Calculated properties

Compound  Symmetry  Case  Theory  Remark  Result  observed
YScGaN3  P3m1  -  DFT (PBE)  -  calculated widest gap near the Fermi level 0.854 eV; calculated gap between filled and empty levels 0.854 eV  -
ordered Mg<sub>0.5</sub>Cd<sub>0.5</sub>In<sub>2</sub>O<sub>4</sub>  F-43m  point defect F<sub>O</sub> (next to 3 In and 1 Mg), doped with 12.5% fluorine  WC  -  calculated widest gap near the Fermi level 0.943 eV; calculated gap between filled and empty levels 0.000 eV  -
vacancy-ordered double perovskite rubidium hexabromotellurate  -  point defect Cs<sub>Rb</sub>, site fraction 1/8  PBE+D3(BJ)  -  calculated widest gap near the Fermi level 1.944 eV; calculated gap between filled and empty levels 1.944 eV  undoped Rb2TeBr6 (Fm-3m): optical gap 2.07 eV (powder, UV-visible absorption edge)
zinc metasilicate  C2/m  neutral point defect V<sub>O</sub> (site 3 of 3), supercell of 30 atoms  PBE0  -  calculated widest gap near the Fermi level 5.402 eV; calculated gap between filled and empty levels 5.402 eV  -
ordered Ge<sub>1.5</sub>Si<sub>1.5</sub>N<sub>4</sub>  Cc  point defect B<sub>Ge</sub> (site 1 of 3), site fraction 1/6  DFT (PBEsol)  -  calculated widest gap near the Fermi level 3.576 eV; calculated gap between filled and empty levels 0.000 eV  -
tungstenite (tungsten disulfide)  P6<sub>3</sub>/mmc  neutral point defect H<sub>i</sub>, supercell of 24 atoms  r2SCAN+D3(BJ)  -  calculated widest gap near the Fermi level 0.648 eV; calculated gap between filled and empty levels 0.000 eV  undoped WS2 (P63/mmc): band gap 1.4 eV (indirect, bulk)
ordered Cs<sub>0.25</sub>K<sub>0.75</sub>Cl  Pm-3m  neutral point defect V<sub>Cl</sub> (next to 6 K), supercell of 32 atoms  HSE06 hybrid DFT  -  calculated widest gap near the Fermi level 4.395 eV; calculated gap between filled and empty levels 0.530 eV; net spin moment of the cell 1 μB; largest spin moment on one atom 0.014 μB  -
gadolinium metaborate  C2/c  -  HSE06 hybrid DFT  -  calculated widest gap near the Fermi level 7.461 eV; calculated gap between filled and empty levels 7.461 eV; largest spin moment on one atom 6.848 μB  -
3R-MoSe2  R3m  under -0.75% of biaxial strain in the (0001) plane  r2SCAN+D3(BJ)-ATM  -  calculated widest gap near the Fermi level 1.125 eV; calculated gap between filled and empty levels 1.125 eV  MoSe2 (3-layer polytype, R3m): optical gap 1.4 eV (nanostructure, 2 layers, 4 K, photoluminescence)
aluminum arsenide  -  neutral point defect Li<sub>i</sub>, supercell of 54 atoms  LAK  -  calculated widest gap near the Fermi level 2.125 eV; calculated gap between filled and empty levels 0.000 eV  undoped AlAs (F-43m): band gap 2.2 eV (298 K)
ordered Sn<sub>0.5</sub>Ge<sub>0.5</sub>O<sub>2</sub>  P-42<sub>1</sub>m  -  HSE06 hybrid DFT  -  calculated widest gap near the Fermi level 2.861 eV; calculated gap between filled and empty levels 2.861 eV  -
MoSeTe  P-6m2  vanadium substitutional on Mo (next to 6 Se), doped with 12.5% vanadium  rev-vdW-DF2  doubtful  calculated widest gap near the Fermi level 0.498 eV  -
Sn3GeO8  Pmmm  -  r2SCAN meta-GGA  -  calculated widest gap near the Fermi level 1.420 eV; calculated gap between filled and empty levels 1.420 eV  -
zinc oxide  F-43m  neutral point defect O<sub>i</sub>, supercell of 32 atoms  PBE0@PBE  -  calculated widest gap near the Fermi level 3.003 eV; calculated gap between filled and empty levels 3.003 eV  undoped ZnO (zinc blende, F-43m): band gap 3.27 eV
rutile GeO2  P42/mnm  neutral O vacancy, 24-atom cell  LAK  -  calculated widest gap near the Fermi level 1.653 eV; calculated gap between filled and empty levels 1.653 eV  undoped GeO2 (rutile, P42/mnm): band gap 4.68 eV
ordered Ga<sub>0.25</sub>Al<sub>0.75</sub>N  P3m1  point defect C<sub>N</sub> (site 1 of 4), site fraction 1/16  DFT-LDA  -  calculated widest gap near the Fermi level 3.002 eV; calculated gap between filled and empty levels 0.000 eV  Ga0.25Al0.75N (alloy, P63mc): band gap 5.2 eV (film, doped, 295 K, photoluminescence)
yttrium niobate  P2/c  point defect H<sub>O</sub> (4-fold site), site fraction 1/16  HSE06@PBE  -  calculated widest gap near the Fermi level 4.006 eV; calculated gap between filled and empty levels 1.046 eV; net spin moment of the cell 1 μB; largest spin moment on one atom 0.419 μB  undoped YNbO4 (monoclinic fergusonite, C2/c): band gap 4.56 eV (powder, 300 K, diffuse reflectance)
HfSnS<sub>4</sub>  P3m1  point defect Sb<sub>Sn</sub>, doped with 25% antimony  PBE0  -  calculated widest gap near the Fermi level 0.315 eV; calculated gap between filled and empty levels 0.000 eV  -
corundum-type indium oxide  -  -  HSE06@PBE  -  calculated widest gap near the Fermi level 2.640 eV; calculated gap between filled and empty levels 2.640 eV  optical gap 3.7 eV (corundum (α))
α-lithium nitride  -  (0001) biaxial strain, ε<sub>∥</sub> = +1%  rSCAN  -  calculated widest gap near the Fermi level 1.391 eV; calculated gap between filled and empty levels 1.391 eV  unstrained Li3N (P6/mmm): band gap 2.2 eV (300 K)
ordered Mg<sub>0.5</sub>Zn<sub>0.5</sub>Te  P3m1  -  GLLB-SC  -  calculated widest gap near the Fermi level 2.227 eV; calculated gap between filled and empty levels 2.227 eV  -
cadmoselite (cadmium selenide)  -  neutral point defect Se<sub>i</sub>, supercell of 36 atoms  HSE06@PBE  -  calculated widest gap near the Fermi level 1.171 eV; calculated gap between filled and empty levels 1.171 eV  undoped CdSe (hexagonal, P63mc): band gap 1.74 eV
silicon diphosphide  Pbam  neutral point defect V<sub>Si</sub> (site 2 of 2), supercell of 48 atoms  HSE06 hybrid DFT  doubtful: the moment doesn't fit the electron count, so bands are partly filled on this k-mesh  calculated widest gap near the Fermi level 0.511 eV; calculated gap between filled and empty levels 0.000 eV; net spin moment of the cell 1 μB; largest spin moment on one atom 0.131 μB  undoped SiP2 (Pbam): optical gap 1.89 eV (300 K, optical absorption)
Mg3ZnSe4  R-3m  -  DFT-LDA  -  calculated widest gap near the Fermi level 0.726 eV; calculated gap between filled and empty levels 0.726 eV  -